{"formula": "orthorhombic V-Ru compound V5Ru", "sg": "Cmmm", "xc": "PET-OMAD-S (machine-learned potential)", "volume [Å³ per atom]": 12.9}
{"formula": "orthorhombic Nb-Ni compound NbNi3", "sg": "Pmmn", "xc": "PET-OMat-S (machine-learned potential)", "lowest optical phonon at the zone centre (negative if imaginary) [cm⁻¹]": 130.7}
{"formula": "tetragonal Zr3SiO8", "sg": "I-42m", "xc": "DFT (r2SCAN)", "density [g/cm³]": 5.535, "mean distance to the nearest neighbour [Å]": 1.887, "lattice constant a [Å]": 4.966, "lattice constant c [Å]": 10.46, "mean distance from the Si site to its 4 nearest neighbours [Å]": 1.662}
{"formula": "monoclinic Hf2ZrSSe5", "sg": "Cm", "case": "+2% equibiaxial strain in (001), other strain components zero", "xc": "r2SCAN+D3(BJ)", "remark": "without LO-TO splitting", "highest zone-center phonon frequency [cm⁻¹]": 283}
{"formula": "orthorhombic Mg-Cu-Pt-Zn compound Mg2Cu3PtZn6", "sg": "Imm2", "xc": "HSEsol", "remark": "doubtful", "energy of mixing from MgPt2Zn3 and MgCu2Zn3 in the P6/mmm structure [meV/atom]": -9.762}
{"formula": "rhombohedral InAl3As2Sb2", "sg": "R3m", "case": "+3% equibiaxial strain in (0001), other strain components zero", "xc": "DFT (PBEsol)", "lowest optical phonon at the zone centre (negative if imaginary) [cm⁻¹]": 40.09}
{"formula": "cristobalite-type PNO", "sg": "I212121", "case": "+2% equibiaxial strain in (010), other strain components zero", "xc": "DFT (r2SCAN)", "energy relative to the unstrained cell [meV/atom]": 5.244, "mean in-plane stress, positive in tension [GPa]": 3.909}
{"formula": "cubic K6OTe2", "sg": "Fm-3m", "xc": "N12", "mean electron effective mass [electron masses]": 0.27}
{"formula": "cubic barium zinc tungstate", "sg": "Fm-3m", "case": "+2.4% isotropic strain within the (110) plane", "xc": "DFT (PBEsol)", "volume [Å³ per atom]": 13.6, "expt.": "unstrained Ba2ZnWO6 (Fm-3m): volume 13.37 Å³/atom (diffraction)"}
{"formula": "tetragonal zinc(II) oxide", "sg": "I4/m", "xc": "optB88-vdW", "calculated band gap [eV]": 1.05, "expt.": "ZnO (P63mc): band gap 3.37 eV (300 K)"}
{"formula": "monoclinic bismuth rhodium iodide BiRhI6", "sg": "C2", "case": "-0.75% strain applied along the [100] axis", "xc": "rVV10", "lowest optical phonon at the zone centre (negative if imaginary) [cm⁻¹]": 20.36}
{"formula": "tetragonal Sc-Rh-Zn compound Sc3RhZn2", "sg": "P4/mmm", "xc": "DFT (PBEsol)", "formation energy [eV per atom]": -0.58}
{"formula": "tetragonal niobium tungsten ruthenium silicide NbWRu6Si4", "sg": "I4/mmm", "case": "-0.5% strain applied along the [001] axis", "xc": "DFT (PBEsol)", "lattice constant a [Å]": 4.084, "lattice constant c [Å]": 18.88, "density [g/cm³]": 10.50, "mean distance to the nearest neighbour [Å]": 2.520, "shortest distance from Nb to its first shell of neighbours [Å]": 2.756, "longest distance from Nb to its first shell of neighbours [Å]": 3.216}
{"formula": "rhombohedral Al3BSb4", "sg": "R3m", "xc": "TASK", "density of states within about 0.2 eV of the Fermi level [states/eV per atom]": 0.019}
{"formula": "β-beryllia", "xc": "HSE06+BSE", "binding energy of the lowest direct exciton [eV]": 0.964, "refractive index at 589 nm with excitons": 1.756, "expt.": "BeO (hexagonal, P63mc): refractive index 1.72 (at 589 nm); BeO (wurtzite, P63mc): exciton binding energy 175 meV"}
{"formula": "FeInF6", "sg": "R-3", "xc": "LDA+U", "remark": "not the ground state", "largest spin moment on one atom [μB]": 4.235}
{"formula": "trigonal SnGe3Te4", "sg": "P3m1", "xc": "r2SCAN+rVV10", "volume [Å³ per atom]": 32.1}
{"formula": "rhombohedral In3AlAs3Sb", "sg": "R3m", "xc": "vdW-DF2", "lowest optical phonon at the zone centre (negative if imaginary) [cm⁻¹]": 29.86}
{"formula": "tetragonal beryllium cadmium mercury sulfide Be2CdHgS4", "sg": "I-4", "xc": "DFT (PBEsol)", "calculated smallest direct gap [eV]": 1.864}
{"formula": "orthorhombic magnesium zinc oxide Mg2ZnO3", "sg": "Immm", "case": "+1.6% strain applied along the [001] axis", "xc": "rigid-ion Morse (force field)", "energy relative to the unstrained cell [meV/atom]": 1.920, "uniaxial stress, positive in tension [GPa]": 4.057}
{"formula": "cubic Mg2GeSe4", "sg": "Fd-3m", "case": "at a pressure of 1.5 GPa", "xc": "mBEEF", "volume [Å³ per atom]": 22.6}
{"formula": "CdHf3N4", "sg": "Pm-3m", "xc": "WC", "density of states within about 0.2 eV of the Fermi level [states/eV per atom]": 0.162}
{"formula": "cubic Ti-Pd-Ni-Ga compound TiPdNiGa", "sg": "F-43m", "xc": "DFT (r2SCAN)", "remark": "without LO-TO splitting", "highest zone-center phonon frequency [cm⁻¹]": 231}
{"formula": "Rh2ZnAl", "sg": "Fm-3m", "case": "-1% uniaxial strain along [001]", "xc": "MACE-MPA-0 (machine-learned potential)", "remark": "without LO-TO splitting", "highest zone-center phonon frequency [cm⁻¹]": 284}